Measurements on CuAlO(AsO4) (P21/c) find a volume of 12.97 Å³/atom (diffraction). r²SCAN predicts that CuAlO(AsO₄) (No. 14) has an atomic volume of 13.0 Å³/atom.
r²SCAN+U gives monoclinic Li₂Fe(SO₄)₂ an atomic volume of 11.8 Å³/atom.
r²SCAN gives La₂AlN₃ (No. 15) an atomic volume of 15.3 Å³/atom.
Experiment gives C5H8O5 (C2) a volume of 9.06 Å³/atom (173 K, diffraction). r²SCAN+rVV10 gives C5H8O5 (C2) an atomic volume of 8.7 Å³/atom.